First-principles data

With HSE06, we obtain for Cd1 Ge1 Li2 Se4 [Pmn2₁] a computed VBM–CBM gap of 2.5 eV. Experiment gives Cd1 Ge1 Li2 Se4 (Pna21) a band gap of 2.5 eV (powder, diffuse reflectance).
Calculations on Mo5 N9 Ta1 [Cm] with r2SCAN yield a mean atomic volume of 11 A^3/atom.
With r2SCAN, we obtain for lanthanum monogermanide [Cmcm] a mean atomic volume of 27 A^3/atom.
Calculations on F4 S3 Zn5 [P2₁2₁2] with r2SCAN+rVV10 yield a mean atomic volume of 15 A^3/atom.
Calculations on a P substitutional on S in Be1 S3 Zn2 [Cc] with the study of a defect (r2SCAN+rVV10, against HSE06's band edges, with one trapped carrier's self-interaction removed) yield a defect formation energy (DFE) with EF at the center of the band gap, under defect-favoring growth conditions of 0.49 eV.
Calculations on Al1 Cu1 Na2 Si5 Sr4 Zn3 [R3m] with r2SCAN+rVV10 yield a total magnetic moment per atom of 0.0 μ_B/atom.
Calculations on the (30-1) surface of TaNb2O6 [P21/c] with r2SCAN yield a specific surface energy of 1.0 J/m2.
With r2SCAN, we obtain for LS2 [Pbcn] an E_form of -2.8 eV/atom. In the lab, Li2Si2O5 (phase not stated) shows a formation enthalpy of -586.8 kcal/mol (single crystal, 298 K).
Calculations on Ag2 F5 H3 I4 Rb4 [P1] with r2SCAN+rVV10 yield a mean atomic volume of 25 A^3/atom.
With HSE06, as a correction to r2SCAN+rVV10, we obtain for the (100) B1 Ga1 Hg1 S4 surface [I4̄] a HSE06 E_vac − E_VBM at the most stable surface of 7.22 eV and a HSE06 electron affinity of 4.59 eV.
Calculations on RbLiO2 [P21/m] with HSE06 yield a computed Eg^dir of 4.39 eV and a computed SOC-corrected band gap of 4.36 eV.
Calculations on the (001) surface of IrSiTe [Pbca] with RPBE (remark: on (001), next to Ir) yield a final-state energy EFS for H₂ dissociation (adjacent fragments, RPBE) of -0.21 eV.
Calculations on Ba4 Ga1 Mn3 O28 P8 [P1] with r2SCAN+U yield a mean atomic volume of 13 A^3/atom.
Calculations on Ce1 O40 Sn4 Tc1 Ti14 [P1] with r2SCAN yield a total magnetic moment per atom of 0.0 μ_B/atom.
Calculations on the (011̄5) B4 Hf2 N3 Sc3 surface [R3̄m] with r2SCAN yield a specific surface energy of 2.5 J/m2.
Calculations on N3 O1 Ti3 [Pm3̄m] with r2SCAN+rVV10 yield a crystal density of 4.76 g cm⁻³, an atomization energy per atom of 6.29 eV/atom and a density of states at the Fermi energy of 0.372 per eV per atom.